Within r2SCAN, tetragonal CdK2SiTe4 (space group I-42m) (remark: doubtful) is found to have a hole effective mass (harmonic mean over directions) of 0.707 m0.
Within r2SCAN+SOC, monoclinic AuAgK2SeS (space group Cm) is found to have a hole effective mass (harmonic mean over directions) of 0.344 m0.
a hexagonal Sc2S(10-10) slab (space group P63/mmc) (film 8.9 angstroms in thickness) was studied in PBEsol, where its WF equals 2.99 eV.
orthorhombic ordered Cd0.25Hg0.75S0.5Se0.5 (space group Amm2) was studied in PET-MAD-S 1.6 (machine-learned potential), where its ΔEf equals -0.37 eV/atom.
Within HSE06, Mg substituting for Cd (site 4 of 6) in Cd6HgSe7 (space group R3m) (1 in 18) is found to have an energy of substitution of -1.27 eV.
Within PBEsol, tetragonal Ru4W (space group I4/m) is found to have a DOS near EF (about ±0.4 eV) of 0.993 states/eV per atom.
a ReB2-type ruthenium diboride(10-10) slab (film 10.0 angstroms in thickness) was studied in PBEsol, where its WF equals 5.05 eV.
Within MACE-MPA-0 (machine-learned potential), monoclinic ordered Cs0.5Rb0.5KPdTe2 (space group C2) is found to have a volume of 36.3 Å³ per atom.
tetragonal IrNb (space group P4/mmm) was studied in HISS, where its DOS near EF (about ±0.4 eV) equals 0.667 states/eV per atom.
A neutral Ge vacancy (site 6 of 6) in Ge8S3Se5 (space group P1) (32-atom cell) was studied in LDA, where its computed largest energy gap near the Fermi level equals 1.006 eV and its computed HOMO-LUMO gap equals 0.000 eV.
Within HSE06, orthorhombic Bi2Au3Mg8 (space group Cmmm) is found to have a DOS near EF (about ±0.4 eV) of 0.220 states/eV per atom.
Within HISS, Rb2MnHgCl6 (space group Fm-3m) (remark: not the ground state; doubtful) is found to have a hole effective mass (harmonic mean over directions) of 0.492 m0.
Within r2SCAN, triclinic OsW2Te4 (space group P-1) is found to have a volume of 26.0 Å³ per atom.
Within optPBE-vdW, a tetragonal Co5Fe2Ti(100) slab (space group I4/mmm) (film 9.6 angstroms in thickness) (remark: doubtful) is found to have a DOS near EF (about ±0.2 eV) of 1.194 states/eV per atom, a spin polarization around the Fermi energy of -57.16 % and a maximum site-projected spin moment of 2.840 μ_B.
Within r2SCAN, a rhombohedral RhNb4(10-11) slab (space group R-3m) (film 11.4 angstroms in thickness) is found to have a WF of 3.66 eV.
Within vdW-DF2, Ru substituting for Pt in Pt2Al3 (space group P-3m1) (1 in 18) is found to have a DOS near EF (about ±0.4 eV) of 0.216 states/eV per atom.
Within PBEsol, Sn incorporated on the Nb sublattice in monoclinic wolframite scandium niobate (substituted fraction x = 1/8) is found to have a M_tot per cell of 0.999 μ_B and a maximum site-projected spin moment of 0.128 μ_B.
Cd incorporated on the Ga sublattice in monoclinic GaMg2Ca3 (space group C2/m) (substituted fraction x = 1/6) was studied in v2-sregTM, where its DOS near EF (about ±0.4 eV) equals 0.706 states/eV per atom.
Within MS2, a neutral Mn vacancy (site 2 of 2) in triclinic MnLiPO5 (space group P-1) (cell size N_atoms = 32) (remark: doubtful: the moment doesn't fit the electron count, so bands are partly filled on this k-mesh) is found to have a M_tot per cell of 0.527 μ_B and a maximum site-projected spin moment of 2.317 μ_B.
a tetragonal ZnFe(110) slab (space group P4/mmm) (film 8.9 angstroms in thickness) was studied in r2SCAN+rVV10, where its net magnetization equals 1.33 μB per atom.
tetragonal Ga2Au2Y (space group I4/mmm) was studied in LDA, where its DOS near EF (about ±0.2 eV) equals 0.451 states/eV per atom.
Within LDA, neutral antisite Al on the Mo sublattice in hexagonal AlMo2N (space group P63/mmc) (cell size N_atoms = 32) is found to have a DOS near EF (about ±0.4 eV) of 0.619 states/eV per atom.
Within vdW-DF-C09, the (101) surface of Ru3ZnSi2 (space group P4/mmm) (11.1 Å film) (remark: doubtful: it includes the strain energy of another functional's geometry) is found to have a surface energy σ of 3.00 J/m2.
Within vdW-DF-C09, a triclinic Cu5Pt4Co(001) slab (space group P-1) (film 11.3 angstroms in thickness) is found to have a net magnetization of 0.26 μB per atom.
The (11-20) surface of SrNiGe2 (space group R-3m) (4.0 Å film) was studied in BEEF-vdW, where its WF equals 3.56 eV.
orthorhombic LaSeO (space group Cmce) was studied in SevenNet-l3i5 (machine-learned potential), where its K0 equals 73 GPa.
alpha-nickel molybdate (space group C2/m) was studied in BEEF-vdW, where its maximum site-projected spin moment equals 1.559 μ_B. Experiment gives NiMoO4 (C2/m) an ordered moment of 1.45 μB (for Ni, 1.5 K, neutron powder diffraction).
Within HSE06, a neutral K vacancy in orthorhombic PdKRbBr4 (space group Pmmm) (28-atom host supercell, chemical potentials taken from the elemental phases) (remark: doubtful: it includes the strain energy of another functional's geometry) is found to have an E_f of 5.14 eV.
Within r2SCAN, a trigonal RbGeSbBr6(11-20) slab (space group P312) (film 10.8 angstroms in thickness) is found to have an ionization energy of 6.48 eV.
Neutral antisite Bi on the Au sublattice (site 2 of 2) in monoclinic BiAuO2 (space group C2/m) (32-atom host supercell, chemical potentials taken from the elemental phases) was studied in r2SCAN, where its E_f equals 0.38 eV.
a trigonal Al3Rh2(0001) slab (space group P-3m1) (film 10.2 angstroms in thickness) was studied in HSE06 (remark: doubtful: it includes the strain energy of another functional's geometry), where its surface energy σ equals 1.59 J/m2.
Within r2SCAN, Ge incorporated on the O sublattice (6-fold site) in T′-lanthanum cuprate (substituted fraction x = 1/20) is found to have an energy of substitution of 3.97 eV.